r²SCAN+rVV10 run on PbLuO2F [Pnma, No. 62] finished: mean atomic volume = 16 Å³/atom
r²SCAN+U run on Cs2NiO3 [C2/m, No. 12] finished: mean atomic volume = 23 Å³/atom
DFT (r2SCAN) run on HfTi8C [Cmmm, No. 65] finished: mean atomic volume = 17 Å³/atom
r²SCAN+U run on Cs3MnBr5 [I4/mcm] finished: mean atomic volume = 40 Å³/atom; vs observed: volume = 39.83 Å³/atom (diffraction)